Simulation summary

orthorhombic As2Cu3I2Ta in Cmm2, #35, (010)-plane biaxial strain: +1.5% by PW91 => volume per atom 26 Å³ per atom
tetragonal ordered Cs0.5K0.5VF4 in P4/nmm, #129 by PBE+U => volume per atom 16 Å³ per atom
BaCaZr2O6 in P4/mmm, at 3 GPa by PET-OMat-S (machine-learned potential) => volume per atom 14 Å³ per atom
rhombohedral CGe3 in R3m, #160, at 4 GPa by DFT-PBE => volume per atom 17 Å³ per atom
rhombohedral CPTiW in R3m, #160 by DFT-r2SCAN => volume per atom 13 Å³ per atom
rhombohedral ordered Zr0.4Ti0.6N in R-3m, #166 by PET-MAD-S 1.6 (machine-learned potential) => volume per atom 11 Å³ per atom
HgNiO2 in R-3m by DFT (LDA) => volume per atom 12 Å³ per atom
trigonal Au7GeSi in P3m1, #156 by PET-OMat-S (machine-learned potential) => volume per atom 18 Å³ per atom
Ni4CdGe in P-6m2 by DFT-PBEsol => volume per atom 12 Å³ per atom
trigonal C4Ge4HfSi7 in P3m1, #156 by rev-vdW-DF2 => volume per atom 15 Å³ per atom
spinel Ga2O4Zn, uniaxially strained by +2% along [111] by DFT-PBEsol => volume per atom 10 Å³ per atom
corundum-type In2O3 in R-3c by DFT-PBEsol => volume per atom 13 Å³ per atom [expt.: volume = 12.61 Å³/atom (diffraction)]
rhombohedral ordered NaTa0.5Nb0.5O3 in R3, #146, (0001)-plane biaxial strain: +1% by DFT-PBE => volume per atom 13 Å³ per atom
orthorhombic Cu3NbS2Se2 in Cmm2, #35 by DFT-r2SCAN => volume per atom 22 Å³ per atom
orthorhombic Co2CuNi in Pmm2, #25 by EAM (force field) => volume per atom 11 Å³ per atom
Ba3N in P63/mcm, +1% uniaxial strain along [0001] by PBE+D3 => volume per atom 45 Å³ per atom
trigonal ordered W0.5Mo0.5N in P3m1, #156, (0001)-plane biaxial strain: -0.75% by DFT-PBE => volume per atom 10 Å³ per atom
hexagonal ordered Ta0.5Nb0.5C in P-6m2, #187 by DFT-PBEsol => volume per atom 11 Å³ per atom
ZnTlGaO4 in R3m by PET-OMAD-S (machine-learned potential) => volume per atom 12 Å³ per atom
rhombohedral Hf2N5NbZr2 in R3m, #160 by SevenNet-0 (machine-learned potential) => volume per atom 12 Å³ per atom
rhombohedral ordered Sc0.6In0.4N in R-3m, #166, uniaxially strained by -2.4% along [0001] by DFT-PBEsol => volume per atom 12 Å³ per atom
trigonal BaGaGeH in P3m1, #156 by DFT-r2SCAN => volume per atom 21 Å³ per atom
rhombohedral ordered Ga0.5Al0.5P in R3m, #160, (11-20)-plane biaxial strain: +2% by MACE-MPA-0 (machine-learned potential) => volume per atom 21 Å³ per atom
4H-SiC in P63mc, started as P63mc by SevenNet-l3i5+D3(BJ) (machine-learned potential) => volume per atom 10 Å³ per atom [expt.: SiC (R3m): volume = 10.34 Å³/atom (diffraction)]
BaPbTi2O6 in Amm2 by DFT-PBEsol => volume per atom 13 Å³ per atom
hexagonal HfN2W in P-6m2, #187, at 4 GPa by DFT-PBEsol => volume per atom 10 Å³ per atom
Sn3GeO4 in Cm by DFT (LDA) => volume per atom 16 Å³ per atom
trigonal Al2Co5Cu in P3m1, #156 by EAM (force field) => volume per atom 12 Å³ per atom
fluorite-type CoSi2 in Fm-3m, +2.4% biaxial strain in the (001) plane by CHGNet 0.3.0 (machine-learned potential) => volume per atom 13 Å³ per atom [expt.: unstrained CoSi2 (Fm-3m): volume = 12.87 Å³/atom (diffraction)]
tetragonal CdPb3Te4 in I4/mmm, #139 by MACE-MPA-0 (machine-learned potential) => volume per atom 34 Å³ per atom
trigonal ordered In0.5Ga0.5Sb in P3m1, #156 by DFT-PBEsol => volume per atom 32 Å³ per atom
In5AlN6 in R3, -1.2% biaxial strain in the (0001) plane by PET-OMAD-S (machine-learned potential) => volume per atom 14 Å³ per atom